Q: What does PBE give for SbAlPAs [Pmm2]?
A: The N(E) within ~0.2 eV of E_F is 0.284 states/eV per atom.

Task: estimate the WC result for LiCl [Pm-3m].
Answer: V/N 16.8 Å3/atom
Experimentally, LiCl (Fm-3m) has a volume of 17.00 Å³/atom (diffraction).

Q: What does PBEsol give for CrWVO6 [P-421m] (under biaxial strain of -1.2% in the (001) plane)?
A: The net magnetization is 0.55 Bohr magnetons per atom.

Q: What does PET-OMat-S (machine-learned potential) give for Ta3SbSe16I2 [F222]?
A: The E_form is -0.39 eV per atom.

Q: What does PET-OMat-S (machine-learned potential) give for ordered In0.5Al0.5Sb [R3m] (+6.75% [1-100]/[0001] shear strain)?
A: The frequency of the lowest Γ-point optical mode (negative values denote imaginary frequencies) is 36.58 cm⁻¹.

Q: What does PBEsol give for ordered Ge0.5Si0.5O2 [P-421m] (under biaxial strain of -1% in the (001) plane)?
A: The computed band gap is 3.09 eV.

Q: What does WC give for Pb2CGe [P3m1] (remark: doubtful)?
A: The N(E) within ~0.2 eV of E_F is 0.382 states/eV per atom and the average v_F is 4.216 10⁵ m/s.

Task: estimate the PBE result for SbBN2 [P3m1].
Answer: E_form 0.43 eV per atom

Q: What does LDA give for palladium?
A: The N(E) within ~0.2 eV of E_F is 2.091 states/eV per atom, the average v_F is 3.000 10⁵ m/s, the G_H is 54.49 GPa, the Hill-averaged Young's modulus is 151.5 GPa, the C11 is 267.8 GPa and the C12 is 211.2 GPa.
When it is measured, the shear modulus is 43.44 GPa (fcc (A1)), the Young's modulus is 117 GPa (cold worked), the C11 is 234 GPa and the C12 is 171 GPa (fcc, single crystal).

Q: What does r2SCAN give for ordered Hf0.75Zr0.25N [C2/m] (+3% uniaxial deformation along [010])?
A: The a is 10.51 Å, the unit cell dimension b is 3.297 Å, the cell parameter along the c axis is 5.517 Å, the density ρ is 12.03 g/cm³, the average nearest-neighbour interatomic distance is 2.247 Å and the d_min(N–first shell) is 2.231 Å.

Q: What does HSE06@PBE give for PbCdSSe [P3m1] (remark: doubtful: the gap is so narrow that the bands may be crossed or inverted)?
A: The computed minimum direct energy gap is 0.273 eV.

Q: What does PBEsol give for vanadium(IV) oxide [Pnma]?
A: The V/N is 15.6 Å3/atom.
As measured, VO2 (P21/c) has a volume of 9.84 Å³/atom (diffraction).

Q: What does PBEsol give for MoP [P63/mmc]?
A: The density ρ is 6.092 g/cm³, the average nearest-neighbour interatomic distance is 2.340 Å, the a is 4.053 Å, the cell parameter along the c axis is 4.864 Å and the shortest interatomic distance involving Mo is 2.340 Å.
Experimentally, MoP (hexagonal, P-6m2) has a density of 7.34 g/cm³ (298 K).

Q: What does revPBE give for HfC [P63mc] (-1% biaxial strain in the (0001) plane)?
A: The computed band gap is 0.79 eV.

Task: estimate the GFN1-xTB (tight binding) result for W2Mo2S5Se3 [P3m1] (under biaxial strain of +1.2% in the (0001) plane) (remark: doubtful: it relaxed to a cell whose proportions differ from the given one's by over 8%).
Answer: computed minimum direct energy gap 0.738 eV

Task: estimate the rSCAN result for a two-dimensional crystal of indium(II) sulfide (under an in-plane biaxial strain of +0.5%).
Answer: hole conductivity effective mass (directional harmonic mean) 0.526 m0

Q: What does PBEsol give for LN [P4mm] (+2.25% [001]/[110] shear strain)?
A: The computed minimum direct energy gap is 2.606 eV.
Measurements on unstrained LiNbO3 (R3c) find a smallest direct gap of 3.8 eV (single crystal, optical absorption).

Task: estimate the PET-MAD-S 1.6 (machine-learned potential) result for Zr2CN [C2/m] (+3.6% (001) biaxial strain, out-of-plane dimension fixed).
Answer: strain energy per atom 50.77 meV/atom and mean in-plane stress σ_∥ (positive = tensile) 16.30 GPa

Q: What does PBE+U give for Gd2IrZn3 [P63/mmc]?
A: The highest spin moment of any atom is 7.000 μB.

Q: What does HSE06@PBE give for MgCdZn2O4 [Pmm2] (-1% biaxial strain in the (100) plane)?
A: The computed minimum direct energy gap is 2.455 eV.

Task: estimate the PBEsol result for Cu4O2SeS [P2] (under biaxial strain of -0.75% in the (001) plane) (remark: doubtful).
Answer: out-of-plane strain ε_⊥ for the (001) orientation 0.558 %

Task: estimate the PBEsol result for CdMnO2 [P3m1].
Answer: V/N 14.6 Å3/atom

Q: What does PBEsol give for cubic double perovskite Ba2CaMoO6?
A: The isotropic Poisson ratio (VRH) is 0.269, the polycrystalline longitudinal sound velocity is 6.073 km/s, the transverse acoustic velocity v_T in polycrystalline form is 3.417 km/s and the Debye characteristic temperature from elastic data is 462.7 K.

Task: estimate the PET-OMAD-S (machine-learned potential) result for Al2Ga2N3As [Cm].
Answer: V/N 13.4 Å3/atom